Calculated properties

## ScGa2AlO6 in R3
MACE-MPA-0+D3(BJ) (machine-learned potential) results
volume: 10.0 Å³/atom

## CuInAsCl in R3m
r²SCAN+D3(BJ) results
remark: doubtful
electronic density of states near the Fermi level (within about 0.2 eV): 0.452 states/eV per atom

## wurtzite boron nitride, (0001) plane strained biaxially by +1.2%
non-SCC DFTB (tight binding) results
volume: 6.5 Å³/atom
experiment: unstrained BN (F-43m): volume = 5.91 Å³/atom (diffraction)

## diplatinum silicide (Pt2Si) in Pnma
r2SCAN results
electronic density of states near the Fermi level (within about 0.4 eV): 0.151 states/eV per atom